HfPdNi [I4mm]
functional: r²SCAN
mean density of states in a window of roughly ±0.2 eV centred on EF: 0.671 states/eV per atom
mean Fermi velocity ⟨vF⟩: 3.673 10⁵ m/s

InGeTe2 [R-3m], (11-20) surface, 8.5 Å film
functional: PET-OMat-S (machine-learned potential)
E_surf: 0.21 J m⁻²

TaOI2 [C2/m], sheet, 2 layers
functional: rVV10
electron affinity χ: 4.22 eV

PbSn3Te4 [Cmmm], As at the Te position (next to 2 Pb and 4 Sn), 1/16 substitution
functional: HSE
computed E_LUMO − E_HOMO: 0.000 eV

RbNbCl6 [R-3m], (11-20) surface, 9.6 Å film
functional: HSE
computed Eg: 3.45 eV

Fe3Co2Ni5 [P2/m]
functional: r²SCAN
remark: doubtful: it includes the strain energy of another functional's geometry
formation energy from the elements: -0.07 eV per atom

Ag2Cu3Al2 [R3m], neutral C in an interstitial position, 28-atom cell, μi = μi(pure element)
functional: MACE-MPA-0 (machine-learned potential)
formation energy E_f: 1.83 eV

Y4Zn4AlPb [P4/m]
functional: GGA-PBEsol
remark: doubtful
mean density of states in a window of roughly ±0.4 eV centred on EF: 0.681 states/eV per atom

BaSi2 [C2/m]
functional: LDA
mean density of states in a window of roughly ±0.2 eV centred on EF: 0.367 states/eV per atom

TiWCo4 [P-6m2], Hf at the Ti position, 1/6 substitution
functional: r²SCAN+rVV10
remark: doubtful: it includes the strain energy of another functional's geometry
ΔE_sub: -0.04 eV

alpha-PbO2-type SnO2 [Pbcn]
functional: DD-RSH-CAM
computed maximum gap around the Fermi energy: 4.484 eV
computed E_LUMO − E_HOMO: 4.484 eV
lab value: SnO2 (Pbcn): band gap = 3.74 eV (film, optical transmission)

MnZnF4 [P21/c]
functional: MACE-MPA-0 (machine-learned potential)
remark: not the ground state
lowest zone-centre optic mode frequency (negative when imaginary): 83.30 1/cm

Cs2WO2F4 (010) [C2/m], slab thickness = 9.2 Å
functional: GGA-PBEsol
E_surf: 0.19 J m⁻²

Ca3MgO4 [Pmmm], Li substituting for Mg, 1 in 4
functional: TASK
remark: doubtful: the moment doesn't fit the electron count, so bands are partly filled on this k-mesh
total spin moment ms of the cell: 0.797 Bohr magnetons
maximum spin magnetic moment on a single atom: 0.066 Bohr magnetons

Sc2S [P63mc], neutral N in an interstitial position, 24 atoms/cell
functional: LDA
mean density of states in a window of roughly ±0.4 eV centred on EF: 0.814 states/eV per atom

AsP3, Se at the As position in a sheet, 1/12 substitution
functional: HSE12s
computed maximum gap around the Fermi energy: 1.495 eV
computed E_LUMO − E_HOMO: 1.495 eV
total spin moment ms of the cell: 1 Bohr magnetons
maximum spin magnetic moment on a single atom: 0.383 Bohr magnetons

BaPdCuGa (11-20) [R3m], slab thickness = 4.4 Å
functional: GGA-PBEsol
mean density of states in a window of roughly ±0.2 eV centred on EF: 0.326 states/eV per atom

scheelite-type YVO4 [I41/a], S at the O position, 1/16 substitution
functional: r²SCAN
computed maximum gap around the Fermi energy: 1.887 eV
computed E_LUMO − E_HOMO: 1.887 eV
lab value: undoped YVO4 (I41/amd): band gap = 3.5 eV (host of activated phosphor)

Hf5Te8 [C2/m]
functional: r²SCAN
mean density of states in a window of roughly ±0.4 eV centred on EF: 0.451 states/eV per atom

Mg4Ag3Sn [R-3m]
functional: MACE-MPA-0 (machine-learned potential)
K0: 50 GPa

In2TeSe [Cm], sheet, 2 layers
functional: r²SCAN+D4
directionally averaged hole effective mass (harmonic mean): 7.305 mₑ

IrRh2CoAl4 [R-3m]
functional: r²SCAN
a-axis length: 4.170 angstrom
c-axis length: 20.45 angstrom
ρ_calc: 9.134 g cm⁻³
mean NN distance: 2.509 angstrom
shortest interatomic contact: 2.495 angstrom

HfZrAs2S2 (100) [Imm2], slab thickness = 3.6 Å
functional: r²SCAN
VBM depth below vacuum: 3.88 eV

KCoCl3 [P63/mmc]
functional: HSE06+SOC
remark: doubtful: the run may have ended in a false, metastable or unconverged electronic or spin state
computed Eg: 3.09 eV

SrRhSn [P4/nmm]
functional: HSE
mean density of states in a window of roughly ±0.4 eV centred on EF: 0.540 states/eV per atom

Sr2Cu2HfSe5 [C2/m]
functional: r²SCANh
computed maximum gap around the Fermi energy: 0.873 eV
computed E_LUMO − E_HOMO: 0.873 eV

LaRh2Zn5 (010) [Immm], slab thickness = 11.2 Å
functional: r²SCAN+D3(BJ)
E_surf: 1.41 J m⁻²

Cs2TeO2F4 [C2/m], neutral O vacancy defect, 36-atom cell, μi = μi(pure element)
functional: GGA-PBEsol
formation energy E_f: 0.65 eV

YSi2 [P6/mmm], (10-11) surface, 7.8 Å film
functional: MS-PBEl
work function: 3.92 eV
lab value: YSi2 (phase not stated): work function = 3.26 eV

Pd6ZnBi [P4/mmm], neutral Bi vacancy defect, 32 atoms/cell
functional: GGA-PBEsol
mean density of states in a window of roughly ±0.4 eV centred on EF: 0.814 states/eV per atom

Au6Ag2Zn3 [C2/m]
functional: optB88-vdW
mean density of states in a window of roughly ±0.4 eV centred on EF: 0.258 states/eV per atom

beta-GaSe [P63/mmc], Be substituting for Ga, 6.25% Be
functional: r²SCAN+D3(BJ)
remark: doubtful
total spin moment ms of the cell: 0.222 Bohr magnetons
maximum spin magnetic moment on a single atom: 0.021 Bohr magnetons